First-principles data

MgZnO2 [P3m1], +3% uniaxial strain along [11-20], other dimensions held / PBEsol / static permittivity 8.1
trigonal InGaAlP3 (indium gallium aluminum phosphide) [P3m1] / PBEsol (remark: doubtful) / static permittivity 12.5
ceria (CeO2) [Fm-3m], +1.5% uniaxial strain along [111] / PBE / static permittivity 32.2; vs measured: unstrained CeO2 (Fm-3m): static permittivity = 21.2
Li2Pb2Mg2O5 [P-3m1] / PBE (remark: doubtful) / static permittivity 69.6
tetragonal Rb2Ca2AsSb [P4mm] / PBEsol / static permittivity 12.8
2H-tungsten(IV) selenide, (0001) plane strained biaxially by -0.8% / PBE+D3(BJ) / static permittivity 13.3; vs measured: unstrained WSe2 (P63/mmc): static permittivity = 16 (in the basal plane)
rock-salt sodium hydride, (001) plane strained biaxially by -2.25% / PBEsol / static permittivity 9.3
tetragonal ordered In0.5Al0.5P [P-4m2], +2.4% strain applied along the [001] axis / PBEsol / static permittivity 12.2
hexagonal Y2STe2 [P-6m2] / PBE / static permittivity 16.4
strontiofluorite (strontium difluoride) / PBEsol / static permittivity 7.1; vs measured: static permittivity = 6.5 (300 K, at 500 Hz-100 GHz)
LuSi2NbO8 [I-4m2] / PBEsol / static permittivity 13.7
KLaTi2O6 [P4/mmm], -2.4% biaxial strain in the (001) plane / PBEsol / static permittivity 164.8
h-ScN [P63/mmc] / PBEsol (remark: doubtful) / static permittivity 33.0; vs measured: ScN (Fm-3m): static permittivity = 29.5 (film, spectroscopic ellipsometry)
tetragonal Ba2ZrSnO6 (barium zirconium tin oxide) [P4/mmm], (001) in-plane biaxial strain of +2.4%, no out-of-plane cell relaxation / PBEsol / static permittivity 52.2
SnGe2SiO8 [P2/m], +1% biaxial strain in the (001) plane / PBEsol / static permittivity 13.5
double perovskite cesium sodium indium chloride, (001) plane strained biaxially by +0.8% / PBEsol / static permittivity 9.0
HfSiC2 [R3m], +0.75% biaxial strain in the (0001) plane / PBE / static permittivity 16.6
rhombohedral Sc2InAlO6 (scandium indium aluminum oxide) [R3] / PBEsol / static permittivity 16.2
monoclinic TiC2O6 [C2] / PBEsol / static permittivity 9.5
rhombohedral Zn2InAl3O8 (zinc indium aluminum oxide) [R-3m] / PBEsol / static permittivity 10.0
tetragonal zirconium(IV) oxide [P4_2/nmc], -0.8% strain applied along the [100] axis / PBEsol / static permittivity 50.0; vs measured: unstrained ZrO2 (tetragonal, P42/nmc): static permittivity = 26 (ceramic, 298 K, at 100 kHz)
orthorhombic Ca2ZrTiO6 (calcium zirconium titanium oxide) [Pmm2] / PBE / static permittivity 24.7
hexagonal ordered GaSe0.5S0.5 [P6_3mc], -2% strain applied along the [1-100] axis / PBE+D3(BJ) / static permittivity 9.5
trigonal ordered Mg0.5Cd0.5Te [P3m1] / LDA (remark: doubtful) / static permittivity 9.3